First-principles data

When copper aluminum sulfide (CuAlS2) (space group R-3m) is calculated with hybrid DFT (HSE06), the density is 3.445 g/cm³, the mean distance to the nearest neighbour is 2.217 Å, the lattice constant a is 3.543 Å, the lattice constant c is 20.57 Å and the mean distance from the Cu site to its 2 nearest neighbours is 2.153 Å. Measurements on CuAlS2 (chalcopyrite, I-42d) find a density of 3.47 g/cm³.
We ran DFT (PBEsol) on Ti2MnPt2CuMg2 (space group P-4m2) and found that its density is 9.413 g/cm³, its mean distance to the nearest neighbour is 2.619 Å, its lattice constant a is 4.307 Å, its lattice constant c is 6.211 Å and its mean distance from the Mg site to its 8 nearest neighbours is 2.655 Å.
We ran DFT (r2SCAN) on ilmenite silver metaantimonate and found that its density is 6.681 g/cm³, its mean distance to the nearest neighbour is 2.072 Å, its lattice constant a is 5.342 Å, its lattice constant c is 16.75 Å and its mean distance from the Sb site to its 3 nearest neighbours is 1.993 Å. As measured, AgSbO3 (R-3) has a = 5.327 Å (powder, X-ray diffraction).
We ran DFT (r2SCAN) on Ti4Cu3 (space group I4/mmm) and found that its density is 6.189 g/cm³, its mean distance to the nearest neighbour is 2.621 Å, its lattice constant a is 3.032 Å, its lattice constant c is 22.30 Å and its mean distance from the Cu site to its 12 nearest neighbours is 2.735 Å.
We ran DFT (r2SCAN) on CrRh (space group Pm-3m) and found that its density is 9.315 g/cm³, its mean distance to the nearest neighbour is 2.618 Å, its lattice constant a is 3.023 Å and its shortest distance from Rh to another atom is 2.618 Å.
We ran DFT (PBEsol) on RbLuO2 (space group R-3m) and found that its density is 7.575 g/cm³, its mean distance to the nearest neighbour is 2.411 Å, its lattice constant a is 3.391 Å, its lattice constant c is 19.31 Å and its mean distance from the Lu site to its 6 nearest neighbours is 2.260 Å. As measured, it has a density of 7.6 g/cm³ and a = 3.4, c = 19.1 Å (α-NaFeO2 type).
When BaSn2 (space group P6/mmm) is calculated with DFT (r2SCAN), the density is 5.750 g/cm³, the mean distance to the nearest neighbour is 3.212 Å, the lattice constant a is 5.047 Å, the lattice constant c is 4.907 Å and the mean distance from the Sn site to its 3 nearest neighbours is 2.914 Å.
We ran r2SCAN+D3(BJ) on Zr2SSe3 (space group Cm) and found that its density is 6.217 g/cm³, its mean distance to the nearest neighbour is 2.594 Å, its lattice constant a is 8.137 Å, its lattice constant b is 6.240 Å, its lattice constant c is 6.250 Å and its β of the conventional cell is 130.5 °.
We ran r2SCAN+D3(BJ) on ZrSn3SSe7 (space group P3m1) and found that its density is 5.567 g/cm³, its mean distance to the nearest neighbour is 2.685 Å, its lattice constant a is 3.795 Å and its mean distance from the Zr site to its 6 nearest neighbours is 2.691 Å.
When In3Sn (space group P63/mmc) is calculated with DFT (r2SCAN), the density is 7.210 g/cm³, the mean distance to the nearest neighbour is 3.314 Å, the lattice constant a is 6.653 Å, the lattice constant c is 5.565 Å and the mean distance from the In site to its 12 nearest neighbours is 3.355 Å.
When Al2CF2 (space group R-3m) is calculated with r2SCAN+D3(BJ), the density is 3.345 g/cm³, the mean distance to the nearest neighbour is 2.030 Å, the lattice constant a is 2.970 Å, the lattice constant c is 20.28 Å and the mean distance from the Al site to its 6 nearest neighbours is 2.037 Å.
When CsNiIrCl6 (space group P312) is calculated with DFT (PBEsol), the density is 3.932 g/cm³, the mean distance to the nearest neighbour is 2.457 Å, the lattice constant a is 6.110 Å, the lattice constant c is 7.793 Å and the mean distance from the Ni site to its 6 nearest neighbours is 2.369 Å.
We ran DFT (PBEsol) on In2GaAlN4 (space group P3m1) and found that its density is 6.032 g/cm³, its mean distance to the nearest neighbour is 1.989 Å, its lattice constant a is 3.333 Å, its lattice constant c is 10.94 Å and its mean distance from the N site to its 4 nearest neighbours is 2.048 Å.
We ran DFT (PBEsol) on MoFe3B4 (space group Pm) and found that its density is 7.495 g/cm³, its mean distance to the nearest neighbour is 1.975 Å, its lattice constant a is 4.170 Å, its lattice constant b is 2.970 Å, its lattice constant c is 5.489 Å and its β of the conventional cell is 91.25 °.
When CdPb4S4Se (space group R3m) is calculated with hybrid DFT (HSE06), the density is 7.410 g/cm³, the mean distance to the nearest neighbour is 2.920 Å, the lattice constant a is 4.175 Å, the lattice constant c is 51.14 Å and the mean distance from the Cd site to its 6 nearest neighbours is 2.835 Å.
We ran DFT (r2SCAN) on CuAu2Sn4 (space group R-3m) and found that its density is 9.751 g/cm³, its mean distance to the nearest neighbour is 2.712 Å, its lattice constant a is 4.464 Å, its lattice constant c is 27.60 Å and its mean distance from the Cu site to its 8 nearest neighbours is 2.758 Å.